Calculations on VWC [P3m1] with SevenNet-l3i5 (machine-learned potential) (remark: without LO-TO splitting) yield a top zone-centre optical mode of 575 1/cm.
Calculations on CdHgSSe [R3m] (-1% uniaxial strain along [0001]) with PBEsol (remark: without LO-TO splitting) yield a top zone-centre optical mode of 260 1/cm.
With MACE-MPA-0 (machine-learned potential), we obtain for ordered In0.5Al0.5N [P3m1] (ε_[0001] = +0.5%, uniaxial) (remark: without LO-TO splitting) a top zone-centre optical mode of 701 1/cm.
With PET-OMat-S (machine-learned potential), we obtain for ordered Ge0.25Si0.75 [R3m] ((0001) plane strained biaxially by +1%) (remark: without LO-TO splitting) a top zone-centre optical mode of 475 1/cm. Experimentally, Ge0.25Si0.75 (diamond-type random alloy, Fd-3m) has a highest zone-centre phonon of 502 cm⁻¹ (film, 300 K, Raman scattering).
Calculations on osbornite (TiN) (under uniaxial strain of +2% in the [001] direction, other dimensions fixed) with GFN1-xTB (tight binding) (remark: without LO-TO splitting) yield a top zone-centre optical mode of 281 1/cm.
Calculations on ordered Cd0.5Hg0.5Te [P3m1] ((0001) plane strained biaxially by +1%) with Stillinger-Weber (force field) (remark: without LO-TO splitting) yield a top zone-centre optical mode of 196 1/cm.
With rVV10, we obtain for MoSeTe [P6_3mc] (remark: without LO-TO splitting) a top zone-centre optical mode of 302 1/cm.
With CHGNet 0.3.0 (machine-learned potential), we obtain for β-TaNO [P21/c] (remark: without LO-TO splitting) a top zone-centre optical mode of 690 1/cm. As measured, it has a highest zone-centre phonon of 835 cm⁻¹ (powder, Raman at ambient conditions).
With PBE+D3(BJ), we obtain for ordered In0.5Ga0.5S0.5Se0.5 [P-3m1] (remark: without LO-TO splitting) a top zone-centre optical mode of 307 1/cm.
Calculations on Hf2Ti2CN3 [R3m] with PET-OMat-S (machine-learned potential) (remark: without LO-TO splitting) yield a top zone-centre optical mode of 644 1/cm.
With PBE, we obtain for chalcopyrite AgAlS2 [I-42d] (remark: without LO-TO splitting) a top zone-centre optical mode of 420 1/cm.
Calculations on MgYGaO4 [I4mm] with PBE (remark: without LO-TO splitting) yield a top zone-centre optical mode of 748 1/cm.
With PBE, we obtain for MgGeN2 [R3m] (at 5 GPa) (remark: without LO-TO splitting) a top zone-centre optical mode of 819 1/cm.
With r²SCAN+D3(BJ), we obtain for LiPSe2 [C2/m] (remark: without LO-TO splitting) a top zone-centre optical mode of 404 1/cm.
Calculations on B4P2AsSb [Pmm2] (ε_[001] = +2%, uniaxial) with r2SCAN (remark: without LO-TO splitting) yield a top zone-centre optical mode of 728 1/cm.
Calculations on RuNiAl2 [Fm-3m] with PBE (remark: without LO-TO splitting) yield a top zone-centre optical mode of 334 1/cm.
Calculations on LuAlO3 [R3m] with MACE-MPA-0 (machine-learned potential) (remark: without LO-TO splitting) yield a top zone-centre optical mode of 630 1/cm.
With PBE, we obtain for cubic BP (remark: without LO-TO splitting) a top zone-centre optical mode of 799 1/cm. Measurements on it find a highest zone-centre phonon of 794 cm⁻¹ (zinc blende, 300 K, Raman scattering).
With PBEsol, we obtain for GaAl3N4 [P3m1] (-0.8% uniaxial strain along [0001]) (remark: without LO-TO splitting) a top zone-centre optical mode of 811 1/cm.
Calculations on Bi5As3 [R3m] with PET-OMAD-S (machine-learned potential) (remark: without LO-TO splitting) yield a top zone-centre optical mode of 147 1/cm.
With PBEsol, we obtain for ordered Hf0.5Zr0.5Se2 [P-4m2] (remark: without LO-TO splitting) a top zone-centre optical mode of 231 1/cm.
Calculations on anatase TiO2 [I4_1/amd] with r²SCAN+D3(BJ) (remark: without LO-TO splitting) yield a top zone-centre optical mode of 637 1/cm. Measurements on it find a highest zone-centre phonon of 639 cm⁻¹ (anatase, powder, Raman).
Calculations on rocksalt YAs [Fm-3m] with PBEsol (remark: without LO-TO splitting) yield a top zone-centre optical mode of 190 1/cm.
With PET-OMAD-S (machine-learned potential), we obtain for ordered ZnS0.25Se0.25Te0.5 [R3m] (remark: without LO-TO splitting) a top zone-centre optical mode of 300 1/cm.
With MACE-MPA-0 (machine-learned potential), we obtain for ScInAl2O6 [R3] ((11-20) plane strained biaxially by -1%) (remark: without LO-TO splitting) a top zone-centre optical mode of 683 1/cm.
With PET-OMat-S (machine-learned potential), we obtain for ordered AlAs0.5Sb0.5 [R3m] (+3.6% [0001]/[1-100] shear strain) (remark: without LO-TO splitting) a top zone-centre optical mode of 348 1/cm.
With r²SCAN+rVV10, we obtain for PtS2 [P-3m1] ((0001) plane strained biaxially by +1%) (remark: doubtful: it relaxed to a cell whose proportions differ from the given one's by over 8%; without LO-TO splitting) a top zone-centre optical mode of 339 1/cm. In the lab, PtS2 (P-3m1) shows a highest zone-centre phonon of 343 cm⁻¹ (film, Raman).
Calculations on ordered Si0.5Ge0.25Sn0.25 [Pmm2] (+1.5% [100]/[001] shear strain) with PBEsol (remark: without LO-TO splitting) yield a top zone-centre optical mode of 447 1/cm.
Calculations on ZrCrN2 [P-6m2] with SevenNet-0 (machine-learned potential) (remark: without LO-TO splitting) yield a top zone-centre optical mode of 487 1/cm.
With PBE, we obtain for ordered Rb0.5Na0.5HO [Pm] (remark: without LO-TO splitting) a top zone-centre optical mode of 3725 1/cm.
With PBEsol, we obtain for Mg3Cu3As4 [P-43m] (remark: without LO-TO splitting) a top zone-centre optical mode of 281 1/cm.
Calculations on NiAg [R-3m] with PET-OMat-S (machine-learned potential) (remark: without LO-TO splitting) yield a top zone-centre optical mode of 236 1/cm.